Computed values

[DFT (r2SCAN)] CsBiTe2 [R3m, no. 160] (remark: doubtful): hole effective mass (harmonic mean over directions) = 1.864 m_e
[MACE-MPA-0 (machine-learned potential)] Ag3P [Pmmn, no. 59]: cell volume per atom = 17 Å3/atom
[DFT (r2SCAN)] Co2CdGe2 [C2/m]: cell volume per atom = 15 Å3/atom
[hybrid DFT (HSE06)] Ta4FeCo [I422, no. 97]: average DOS within approximately ±0.2 eV of the Fermi level = 0.655 states/eV per atom
[DFT-PBEsol] VNb4N5 [P-6m2] (remark: without LO-TO splitting): highest phonon wavenumber at q = 0 (without LO–TO splitting) = 628 cm⁻¹
[hybrid DFT (HSE06)] MgRh3B [Amm2, no. 38]: cell volume per atom = 13 Å3/atom
[hybrid DFT (HSE06)] Ga4N3As [Pmm2, no. 25]: calculated band gap = 0.0 eV
[DFT (LDA)] TiF2 [R3m, no. 160]: cell volume per atom = 11 Å3/atom [lab value: TiF2 (Fm-3m): volume = 11.42 Å³/atom (diffraction)]
[RPA@r²SCAN] AlCoB [P4/nmm, no. 129]: formation enthalpy = -0.2 eV/atom
[r²SCAN+D3(BJ)] Te2Se [R3m, no. 160]: calculated band gap = 0.6 eV
[optB86b-vdW] In5Ga2As3Bi4 [R3m, no. 160]: average DOS within approximately ±0.4 eV of the Fermi level = 0.146 states/eV per atom
[hybrid DFT (HSE06)] WAl5 [R-3c, no. 167]: calculated band gap = 0.0 eV